Q: What does r²SCAN give for NiAg$_{2}$In (I4/mmm, tetragonal) (remark: without LO-TO splitting)?
A: The highest phonon wavenumber at q = 0 (without LO–TO splitting) is 173 cm-1.

Q: What does MACE-MPA-0 (machine-learned potential) give for Ti$_{2}$Nb$_{2}$Ru (R$\bar{3}$m, rhombohedral) (remark: without LO-TO splitting)?
A: The highest phonon wavenumber at q = 0 (without LO–TO splitting) is 245 cm-1.

Task: estimate the PET-OMAD-S (machine-learned potential) result for Sr2Cu2Ga (Immm) (remark: without LO-TO splitting).
Answer: highest phonon wavenumber at q = 0 (without LO–TO splitting) 209 cm-1

Q: What does GGA-PBEsol give for V2In (I4/mmm) (-2% biaxial strain in the (001) plane) (remark: without LO-TO splitting)?
A: The highest phonon wavenumber at q = 0 (without LO–TO splitting) is 303 cm-1.

Task: estimate the GGA-PBEsol result for CsKLiP (R3m, rhombohedral) (remark: without LO-TO splitting).
Answer: highest phonon wavenumber at q = 0 (without LO–TO splitting) 296 cm-1

Q: What does B3LYP give for Li$_{2}$SiSe$_{3}$ (Imm2, orthorhombic) (lattice parameters set to Li$_{2}$GeSe$_{3}$ values) (remark: without LO-TO splitting)?
A: The highest phonon wavenumber at q = 0 (without LO–TO splitting) is 460 cm-1.

Q: What does r²SCAN give for ScCu$_{2}$Sn$_{3}$ (P6/mmm, hexagonal) (lattice parameters set to ScCu$_{2}$Al$_{3}$ values) (remark: without LO-TO splitting)?
A: The highest phonon wavenumber at q = 0 (without LO–TO splitting) is 412 cm-1.

Q: What does r²SCAN give for Ba$_{4}$PBiO (I4mm, tetragonal) (remark: without LO-TO splitting)?
A: The highest phonon wavenumber at q = 0 (without LO–TO splitting) is 281 cm-1.

Q: What does PET-OMAD-S (machine-learned potential) give for Zn$_{2}$In$_{3}$GaO$_{8}$ (R$\bar{3}$m, rhombohedral) (remark: without LO-TO splitting)?
A: The highest phonon wavenumber at q = 0 (without LO–TO splitting) is 603 cm-1.

Task: estimate the HISS+SOC result for WH (P63/mmc) (-4.5% biaxial strain in the (0001) plane) (remark: without LO-TO splitting).
Answer: highest phonon wavenumber at q = 0 (without LO–TO splitting) 1157 cm-1

Task: estimate the MACE-MPA-0 (machine-learned potential) result for Au6LiAg (Cmmm) (+1.5% uniaxial strain along [010]) (remark: without LO-TO splitting).
Answer: highest phonon wavenumber at q = 0 (without LO–TO splitting) 238 cm-1

Q: What does vdW-DF2 give for hcp elemental iron (P6$_{3}$/mmc, hexagonal) ([0001]–[1$\bar{1}$00] shear strain: +2.25%) (remark: without LO-TO splitting)?
A: The highest phonon wavenumber at q = 0 (without LO–TO splitting) is 299 cm-1.

Task: estimate the r²SCAN result for RuCuAl (P4/nmm) (remark: without LO-TO splitting).
Answer: highest phonon wavenumber at q = 0 (without LO–TO splitting) 332 cm-1

Task: estimate the HSE06 result for Ta3N (P-6m2) (remark: without LO-TO splitting).
Answer: highest phonon wavenumber at q = 0 (without LO–TO splitting) 584 cm-1

Q: What does GGA-PBEsol give for YCo2Ge2 (I4/mmm) (+1.5% biaxial strain in the (001) plane) (remark: without LO-TO splitting)?
A: The highest phonon wavenumber at q = 0 (without LO–TO splitting) is 300 cm-1.

Task: estimate the r²SCAN result for VGa (Cmcm, orthorhombic) (-1.5% (001) biaxial strain) (remark: without LO-TO splitting).
Answer: highest phonon wavenumber at q = 0 (without LO–TO splitting) 330 cm-1

Q: What does SG4 give for Cu3Au-type Pt$_{3}$Cd (remark: doubtful: differences from other cells or methods may come from unequal k-meshes, smearings or other settings; without LO-TO splitting)?
A: The highest phonon wavenumber at q = 0 (without LO–TO splitting) is 198 cm-1.

Task: estimate the PET-OMat-S (machine-learned potential) result for CrFe$_{2}$Pd$_{2}$ (I4/mmm, tetragonal) (remark: without LO-TO splitting).
Answer: highest phonon wavenumber at q = 0 (without LO–TO splitting) 247 cm-1

Task: estimate the GGA-PBEsol result for NiPtSb$_{2}$ (P$\bar{3}$m1, trigonal) (remark: without LO-TO splitting).
Answer: highest phonon wavenumber at q = 0 (without LO–TO splitting) 238 cm-1

Q: What does r²SCAN give for InGa$_{5}$P$_{5}$Sb (P3m1, trigonal) (+2.4% (0001) biaxial strain) (remark: without LO-TO splitting)?
A: The highest phonon wavenumber at q = 0 (without LO–TO splitting) is 368 cm-1.

Task: estimate the PET-OMAD-S (machine-learned potential) result for Ba$_{2}$AuBi (Fm$\bar{3}$m, cubic) (remark: without LO-TO splitting).
Answer: highest phonon wavenumber at q = 0 (without LO–TO splitting) 84 cm-1

Task: estimate the r²SCAN result for FeNbF6 (Fm-3m) (-0.5% biaxial strain in the (001) plane) (remark: doubtful: the run may have ended in a false, metastable or unconverged electronic or spin state; without LO-TO splitting).
Answer: highest phonon wavenumber at q = 0 (without LO–TO splitting) 569 cm-1

Q: What does MACE-MPA-0 (machine-learned potential) give for Hf$_{2}$Zn$_{3}$Ga (Pmm2, orthorhombic) (remark: without LO-TO splitting)?
A: The highest phonon wavenumber at q = 0 (without LO–TO splitting) is 245 cm-1.

Q: What does GGA-PBEsol give for Ga$_{4}$Pb (I4/m, tetragonal) (remark: without LO-TO splitting)?
A: The highest phonon wavenumber at q = 0 (without LO–TO splitting) is 159 cm-1.

Task: estimate the r²SCAN result for In$_{2}$BiSbS$_{6}$ (Pmn2$_{1}$, orthorhombic) (+1.5% (100) biaxial strain, out-of-plane dimension fixed) (remark: without LO-TO splitting).
Answer: highest phonon wavenumber at q = 0 (without LO–TO splitting) 326 cm-1

Task: estimate the r²SCAN result for NaCuC2 (P4/mmm) (+0.5% uniaxial strain along [100]) (remark: without LO-TO splitting).
Answer: highest phonon wavenumber at q = 0 (without LO–TO splitting) 2000 cm-1

Task: estimate the HSE06+D3 result for BCl (P4$_{2}$/nmc, tetragonal) (at a pressure of 2 GPa) (remark: without LO-TO splitting).
Answer: highest phonon wavenumber at q = 0 (without LO–TO splitting) 1410 cm-1
As measured, BCl (P42/nmc) at ambient pressure has a highest zone-centre phonon of 1302 cm⁻¹ (Raman and infrared spectroscopy).

Task: estimate the r²SCAN result for Mg$_{2}$Cd$_{2}$S$_{3}$Se (R3m, rhombohedral) (remark: without LO-TO splitting).
Answer: highest phonon wavenumber at q = 0 (without LO–TO splitting) 375 cm-1

Q: What does r2SCAN+D3(BJ) give for Bi3AlS6 (R3m) (remark: without LO-TO splitting)?
A: The highest phonon wavenumber at q = 0 (without LO–TO splitting) is 353 cm-1.

Task: estimate the r2SCAN+rVV10 result for Ga$_{2}$Se$_{2}$Te (R$\bar{3}$m, rhombohedral) (+1% (0001) biaxial strain, out-of-plane dimension fixed) (remark: without LO-TO splitting).
Answer: highest phonon wavenumber at q = 0 (without LO–TO splitting) 231 cm-1

Q: What does GGA-PBEsol give for Zr2GeTiO8 (I-4) (remark: without LO-TO splitting)?
A: The highest phonon wavenumber at q = 0 (without LO–TO splitting) is 765 cm-1.

Task: estimate the PET-MAD-S 1.6 (machine-learned potential) result for C40 chromium disilicide (remark: without LO-TO splitting).
Answer: highest phonon wavenumber at q = 0 (without LO–TO splitting) 470 cm-1
In the lab, it shows a highest zone-centre phonon of 456 cm⁻¹ (single crystal, 295 K, circularly polarised Raman).